Computed values

CsRb4CuSb2 [R-3m], +2.25% shear strain between [0001] and [1-100] | PET-OMat-S+D3(BJ) (machine-learned potential) | E(ε) − E(0): 0.171 meV/atom | shear stress σ_s: 0.063 GPa
Ti2Ag [I4/mmm, No. 139], uniaxial strain ε = +1.5% along [100] | LDA | calculated E_g: 0.00 eV
Ag2HgGeSe4 [Pmn21, No. 31], under biaxial strain of +1% in the (001) plane | r2SCAN | E(ε) − E(0): 1.095 meV/atom | average of the two in-plane principal stresses (tension taken as positive): 0.720 GPa
Mn2Fe3Al4 [P-3m1, No. 164], pressurized to 8 GPa | mBEEF (remark: doubtful: the cells may be in different spin or electronic states, so their differences needn't come from the stated change) | electronic DOS in a window of about ±0.2 eV centered on the Fermi energy: 0.561 states/eV per atom | spin polarisation in the vicinity of the Fermi level: -29.13 % | max. atomic spin moment m_s: 2.622 Bohr magnetons
rock-salt CdTe [Fm-3m, No. 225] | vdW-DF3-opt2 | volume: 27.7 Å³ per atom [experiment: CdTe (F-43m): volume = 34.01 Å³/atom (diffraction)]
Fe2Ni [P-3m1, No. 164] | PBEsol+DMFT | largest long-lived d-shell local moment in the paramagnetic state: 2.283 Bohr magnetons | largest instantaneous d-shell magnetic moment: 2.597 Bohr magnetons
In3NAs2 [Imm2, No. 44] | SCAN (remark: doubtful: it includes the strain energy of another functional's geometry) | E_form: -0.14 eV atom⁻¹
MgPtPd2 [P4/mmm] | r2SCAN | C13: 145.6 GPa | C33: 206.9 GPa | C44: 81.25 GPa | Poisson's ratio (Hill): 0.351 | longitudinal sound speed in the polycrystalline material: 4.451 km s⁻¹ | polycrystalline shear wave velocity: 2.134 km s⁻¹
Bi2InO4F [C2/m], -0.8% biaxial strain in the (001) plane | PBEsol+D3(BJ) | volume: 13.6 Å³ per atom
Ta9Cu [Cmmm, No. 65] | r2SCAN | crystal density: 16.03 g/cc | average nearest-neighbor distance ⟨d_NN⟩: 2.785 Å | cell parameter a: 3.361 Å | unit-cell edge length b: 4.586 Å | unit-cell edge length c: 22.74 Å | average distance from the Ta site to its 14 nearest neighbors: 3.033 Å
bcc Cr | PBEsol | volume: 11.1 Å³ per atom [experiment: volume = 11.99 Å³/atom (diffraction)]
Y4Hf3Zr3O18 [Cm, No. 8], pressurized to 5 GPa | r2SCAN | longest O bond length in the first coordination shell: 2.371 Å | volume change: -2.684 %